According to DFT-HSE06, triclinic Li8Sb2O9 (P-1) has a computed E_g (direct) of 4.83 eV.

At the DFT-HSE06 level, LiBO2 (R-3m) shows a computed E_g (direct) of 10.35 eV. In the lab, LiBO2 (P21/c) shows an optical gap of 7.56 eV (vacuum-UV transmission cutoff).

At the DFT-HSE06 level, cubic BiIrTi (F-43m) shows a computed E_g (direct) of 1.38 eV.

According to DFT-HSE06, trigonal ordered Cs0.5K0.5H (P3m1) has a computed E_g (direct) of 3.87 eV.

At the HSEsol level, Ruddlesden-Popper SnBa2O4 (I4/mmm) shows a computed E_g (direct) of 5.00 eV and a density ρ of 6.83 g/cm^3. Measurements on SnBa2O4 (I4/mmm) find a density of 6.4 g/cm³ (nanostructure, experimental, nanocrystalline powder, hydrostatic in toluene).

At the r2SCAN+U level, rhombohedral VRhF6 (R-3) shows a computed E_g (direct) of 1.73 eV.

According to r2SCAN+U, monoclinic FeB2O4 (P2_1/c) has a computed E_g (direct) of 3.02 eV.

At the DFT-HSE06 level, trigonal In2Ca4Te5 (P-3m1) shows a computed E_g (direct) of 1.51 eV.

According to DFT-HSE06, monoclinic Sb2TeSe2 (P2_1/m) has a computed E_g (direct) of 0.72 eV.

At the r2SCAN+U level, TiVF6 (P-1) shows a computed E_g (direct) of 0.70 eV.

According to DFT-HSE06, tetragonal AlMgAgF6 (P4_2/mmc) has a computed E_g (direct) of 5.28 eV.

At the DFT-HSE06 level, monoclinic ordered Cs0.5K0.5PtTe2 (Cm) shows a computed E_g (direct) of 1.49 eV.

At the r2SCAN+U level, orthorhombic TiF2 (Amm2) shows a computed E_g (direct) of 1.79 eV.

At the DFT-PBE level, Cs4CoO4 (I-4) shows a computed E_g (direct) of 0.75 eV.

According to DFT-r2SCAN, Zr2CoAuSn2 (I-42d) has a computed E_g (direct) of 0.88 eV.

At the DFT-HSE06 level, tetragonal SnGaAgSe4 (I-4) shows a computed E_g (direct) of 1.84 eV.

According to DFT-HSE06, trigonal PtTl2F6 (P-3m1) has a computed E_g (direct) of 4.12 eV.

At the DFT-HSE06 level, tetragonal ZrGeO4 (I4_1/a) shows a computed E_g (direct) of 5.96 eV.

At the DFT-HSE06 level, Sc3Se2Br5 (C2/m) shows a computed E_g (direct) of 2.30 eV.

According to DFT-HSE06, rhombohedral BiTl3Te3 (R3c) has a computed E_g (direct) of 1.32 eV.

According to r2SCANh, tetragonal CrMnO4 (I4_1/a) has a computed E_g (direct) of 1.16 eV and a density ρ of 5.14 g/cm^3.

At the DFT-HSE06 level, monoclinic Sn2Zr5Te2S10 (Cm) shows a computed E_g (direct) of 1.02 eV.

At the DFT-HSE06 level, monoclinic Th2ScAgSe6 (P2_1/c) shows a computed E_g (direct) of 1.54 eV.

At the DFT-HSE06 level, Rb2HgPdCl6 (I4/mmm) shows a computed E_g (direct) of 2.16 eV and a computed E_g^SOC of 1.87 eV.

At the DFT-HSE06 level, tetragonal ThLi2F6 (I4/m) shows a computed E_g (direct) of 9.54 eV, a density ρ of 4.46 g/cm^3 and an energy relative to competing phases of 78 meV/atom.

According to DFT-HSE06, cubic Ni3Hf3Sb2As2 (I2_13) has a computed E_g (direct) of 1.05 eV.

According to DFT-HSE06, rhombohedral GeIrSe3 (R-3) has a computed E_g (direct) of 1.33 eV.

According to PBE0, tetragonal KF2 (I4/mmm) has a computed E_g (direct) of 5.05 eV, a density ρ of 2.43 g/cm^3 and an energy relative to competing phases of -10 meV/atom.

At the DFT-HSE06 level, LiPbBr3 (Pnma) shows a computed E_g (direct) of 4.04 eV.

According to DFT-HSE06, tetragonal AgCsCl2 has a computed E_g (direct) of 4.10 eV.

At the DFT-r2SCAN level, monoclinic YO3H3 (P2_1) shows a computed E_g (direct) of 5.69 eV.

At the DFT-HSE06 level, trigonal NiKIO6 (P312) shows a computed E_g (direct) of 3.29 eV.